chalcopyrite ZnSnAs2 by r2SCAN -> theoretical minimum direct band gap 0.33 eV; vs measured: band gap = 0.7 eV (polycrystal, thermal gap from Arrhenius slope of high-temperature conductivity)
Ga4GeS4 (Pa-3) by r2SCAN -> incompressibility 44 GPa
Ti2Sn3 (Cmce) by r2SCAN -> mean atomic volume 21 Å^3/atom
Ta3AlC2 (P63/mmc), (10-11) surface by r2SCAN -> surface energy per unit area 2.5 J/m2
NaCl-type SrO by r2SCAN+rVV10 -> mean atomic volume 17 Å^3/atom; vs measured: volume = 17.18 Å³/atom (diffraction)
Cu3PSe4 (Pmn21) by r2SCAN -> formation energy -0.2 eV atom⁻¹
KBiP2S6(10-1) slab (P2_1) by r2SCAN+rVV10 -> surface energy per unit area 0.3 J/m2
ScNiP (Pnma) by r2SCAN -> density 5.39 g/cm^3, signed distance to the hull of all other phases (positive above) -68 meV atom⁻¹, cohesion energy 5.30 eV atom⁻¹, Fermi-level density of states 0.05 per eV per atom
FeAl3Si2 (Pbcn), (100) surface, no spin by PBEsol -> work function 4.6 eV
Pr2Ni (Pnma), no spin by r2SCAN -> density 7.19 g/cm^3, Fermi-level density of states 0.998 per eV per atom
NaBaScSi2O7 (P2_1/m) by HSE06 -> theoretical minimum direct band gap 6.39 eV
LuPdZn (P-62m) by r2SCAN -> mean atomic volume 19 Å^3/atom
Sb2O5 (C2/c) by r2SCAN -> net spin moment 0.0 Bohr magnetons per atom
Sr2Sc2O5 (Ima2) by r2SCAN -> mean atomic volume 15 Å^3/atom
Si2N3H (Cmc2_1) by derived from the RPA on the volume (on r2SCAN's orbitals) -> ρ_RPA 2.733 g/cm^3
TlTaS3 (Pnma) by a photovoltaic cell's simulation (drift-diffusion, with HSE06's gap and AMSET on r2SCAN's bands) -> photovoltaic efficiency η in sunlight 1.47 %, fill factor under solar illumination 39 %, short-circuit current per unit incident power under solar illumination 373 mA/W, open-circuit photovoltage under sunlight 0.10 V
spinel MnRh2O4 by r2SCAN+U -> net spin moment 0.0 Bohr magnetons per atom
Sr(OH)2 (Pnma) by r2SCAN+rVV10 -> density 3.55 g/cm^3, signed distance to the hull of all other phases (positive above) -55 meV atom⁻¹, cohesion energy 4.48 eV atom⁻¹
Mn2FeNbO6 (R3) by r2SCAN+U -> mean atomic volume 11 Å^3/atom
Hf3SiC (Cmcm) by r2SCAN -> incompressibility 172 GPa
CuFeO3 (R-3) by HSE06 -> theoretical minimum direct band gap 1.88 eV, density 5.74 g/cm^3, signed distance to the hull of all other phases (positive above) 155 meV atom⁻¹
stannite Cu2BeSnS4 by AFQMC on cohesion (against r2SCAN) -> AFQMC correction to E_coh 0.00 eV atom⁻¹
YAlTe3 (Cmc2_1) by a photovoltaic cell's simulation (drift-diffusion, with HSE06's gap and AMSET on r2SCAN's bands) -> ηPV (520 nm laser illumination) 31.6 %, FF (laser, λ = 520 nm) 82 %, short-circuit current density Jsc normalized to laser irradiance at 520 nm 399 mA/W, Voc under 520 nm laser irradiation 0.96 V
MnCo4Al3 (Pmmm) by r2SCAN+DMFT at 600 K with a fixed double counting, paramagnetic -> charge gap of the paramagnetic DMFT solution 0.0 eV, instantaneous local moment from dynamical mean-field theory 3.499 μB, local magnetic moment at long times in dynamical mean-field theory 3.28 μB